DFT results

[r2SCAN+rVV10] Ce3Pt3Bi4 (I-43d): density = 12.1 g/cm³
[DFT (r2SCAN)] Tb4Si3S12 (P21/c): volume = 23.1 Å³ per atom; vs lab value: volume = 22.68 Å³/atom (diffraction)